HfZnAs2 (space group P3m1) was studied in HSE06, where its calculated energy band gap equals 0.00 eV.
Y2SiS (space group R-3m) was studied in HSE06, where its calculated energy band gap equals 0.00 eV.
ordered Mg0.5Cd0.5S (space group P41212) was studied in HSE06, where its calculated energy band gap equals 3.37 eV.
Within r2SCAN+rVV10, Ag7Bi8As9 (space group P21/m) is found to have a calculated energy band gap of 0.00 eV.
Au2TeO6 (space group P21/c) was studied in HSE06, where its calculated energy band gap equals 1.52 eV.
Dy2W3O12 (space group R-3c) was studied in HSE06 (remark: 4f levels left out), where its calculated energy band gap equals 6.17 eV.
Within HSE06, CaO (space group P63/mmc) is found to have a calculated energy band gap of 5.04 eV. In experiments on CaO (Fm-3m), the band gap is 7.03 eV.
GdLuScH3O3 (space group Imm2) was studied in HSE06, where its calculated energy band gap equals 4.30 eV.
UVO5 (space group Pbcm) was studied in r2SCAN+U, where its calculated energy band gap equals 1.07 eV.
Ba3HfNb4O15 (space group P4bm) was studied in r²SCAN, where its calculated energy band gap equals 2.67 eV.
Within HSE06, KBa4AuS4 (space group I4/mmm) is found to have a calculated energy band gap of 3.04 eV.
NaLuO2 (space group R-3m) was studied in r²SCAN, where its calculated energy band gap equals 4.42 eV.
Pb2ZnSi2O7 (space group P42/mnm) was studied in DD-r2SCANH with spin-orbit coupling, where its calculated energy band gap equals 5.08 eV.
BaHfN2 (space group P21/c) was studied in r2SCAN+rVV10, where its calculated energy band gap equals 1.94 eV. In the lab, BaHfN2 (P4/nmm) shows a band gap of 2.17 eV (polycrystal, optical absorption edge).
CaMg15SnSi7O32 (space group Cm) was studied in r2SCAN0, where its calculated energy band gap equals 6.45 eV.
Within DD-r2SCANH with spin-orbit coupling, Zn2Be3Si5N10 (space group Pc) is found to have a calculated energy band gap of 7.12 eV.
Within r2SCANh, Ag12Hg6Ge5RuS24 (space group P1) is found to have a calculated energy band gap of 1.26 eV.
Within HSEsol, Na2Li2Sr2CaSi2N6 (space group Cm) is found to have a calculated energy band gap of 3.35 eV.
KNaUSiO6 (space group P42/m) was studied in HSE06, where its calculated energy band gap equals 4.02 eV.
MgMnO3 (space group C2/m) was studied in HSE06, where its calculated energy band gap equals 2.91 eV.
La8Pt8H (space group Cmm2) (non-spin-polarized) was studied in r²SCAN, where its calculated energy band gap equals 0.00 eV.
Within HSE06, thortveitite-type Mg2As2O7 (space group C2/m) is found to have a calculated energy band gap of 5.58 eV.
MoO3 (space group P2/c) was studied in r²SCAN, where its calculated energy band gap equals 2.22 eV. Measurements on MoO3 (α, orthorhombic, Pnma) find an optical gap of 3.1 eV (powder, 298 K, approximate, UV-Vis diffuse reflectance).
Within r²SCAN, Ho2PdSn6 (space group Cmmm) (remark: 4f levels left out) is found to have a calculated energy band gap of 0.00 eV.